Calculated properties

| formula | space group | case | functional | remark | average volume per atom [Å^3/atom] | observed |
|---|---|---|---|---|---|---|
| Hg3BeS4 | P-43m, No. 215 | - | HISS | - | 22.1 | - |
| RuTiSi | Pnma, No. 62 | uniaxial [010] strain of -2% | r2SCAN+D3(BJ) | - | 14.1 | unstrained RuTiSi (Ima2): volume = 14.16 Å³/atom (diffraction) |
| WNi4Al3 | I4/mmm | +2% uniaxial strain along [001] | r²SCAN | - | 12.4 | - |
| AgCuS (silver copper sulfide) | Cmcm, No. 63 | (001) in-plane biaxial strain of -2% | SevenNet-0 (machine-learned potential) | - | 18.9 | unstrained AgCuS (Cmcm): volume = 18.00 Å³/atom (diffraction) |
| Cu4AuLa | F-43m, No. 216 | - | PBEsol | - | 15.4 | - |
| AlRu4Nb3 | R-3m, No. 166 | - | r²SCAN | - | 15.1 | - |
| Zn3Hg2Se3Te2 | Cm, No. 8 | - | PET-OMAD-S+D3(BJ) (machine-learned potential) | - | 26.0 | - |
| ZnCuAgSiS4 | I-4, No. 82 | - | PET-OMAD-S+D3(BJ) (machine-learned potential) | - | 18.3 | - |
| Zr6C3N | C2, No. 5 | - | r²SCAN | - | 15.5 | - |
| VTa2HfS8 | P2/m, No. 10 | - | r2SCAN+D3(BJ) | - | 19.9 | - |
| La2Au6Zn | P-3m1 | - | PBEsol | - | 20.8 | - |
| CTe2 (carbon ditelluride) | P4_2/mnm, No. 136 | under 0.5 GPa | r2SCAN+D3(BJ)-ATM | - | 34.7 | - |
| Zn3Sn2MgO6 | P4mm, No. 99 | - | rev-vdW-DF2 | - | 16.0 | - |
| PtNi3Ca8 | Pm, No. 6 | uniaxial [001] strain of -1.6% | PET-MAD-S 1.6 (machine-learned potential) | - | 29.3 | - |
| Mo3TaSe6Te2 | Cm, No. 8 | uniaxial [100] strain of +1% | r2SCAN+D3(BJ) | - | 22.3 | - |
| TiSe3 (titanium triselenide) | Cmcm, No. 63 | (010) in-plane biaxial strain of -2.4% | rev-vdW-DF2 | - | 20.7 | - |
| Fe3MnHf4 | P4/mmm, No. 123 | under 4 GPa | optPBE-vdW | - | 15.2 | - |
| Ag3LaSb2 | P-3m1, No. 164 | - | SevenNet-l3i5 (machine-learned potential) | - | 24.4 | - |
| C8H18As2O4 | C2/m, No. 12 | - | r2SCAN+D3(BJ) | - | 10.4 | - |
| CSe2 | P-3m1 | - | r2SCAN+rVV10 | - | 16.8 | - |
| VS2H | R3m, No. 160 | uniaxial [1-100] strain of +2% | r2SCAN+D3(BJ) | - | 13.2 | - |
| LuY7C3N | R3m, No. 160 | under 4.5 GPa | r2SCAN+SOC | - | 21.0 | - |
| SmCuO3 | Pm-3m | - | TM | - | 10.9 | - |
| InPd2Y2 | P4/mbm, No. 127 | - | r²SCAN | - | 22.0 | - |
| Ga2AlN3 | Cm | Cm order with 39% unlike pairs | PBEsol | - | 11.1 | - |
| BeCd6S3Te4 | R3m, No. 160 | under 2 GPa | PET-OMat-S (machine-learned potential) | - | 28.6 | - |
| 1T-molybdenum disulfide | P-3m1, No. 164 | under 4 GPa | r2SCAN+D3(BJ) | - | 16.5 | MoS2 (R3m) at ambient pressure: volume = 17.61 Å³/atom (diffraction) |
| Zn4AuCuPt2La2 | P-4m2, No. 115 | - | PET-OMAD-S (machine-learned potential) | doubtful: it relaxed to a cell whose proportions differ from the given one's by over 8% | 18.8 | - |
| TiSe2 (titanium diselenide) | R-3m, No. 166 | under 4 GPa | r2SCAN+D3(BJ) | - | 21.7 | TiSe2 (P-3m1) at ambient pressure: volume = 21.80 Å³/atom (diffraction) |
| VSiC2 | P3m1, No. 156 | - | r²SCAN | - | 10.9 | - |
| TaTi3C3 | Cmcm, No. 63 | - | PBEsol | - | 11.4 | - |
| Ba2SrY3Ag3Sn3 | Imm2 | -2% biaxial strain in the (100) plane | r²SCAN | - | 28.9 | - |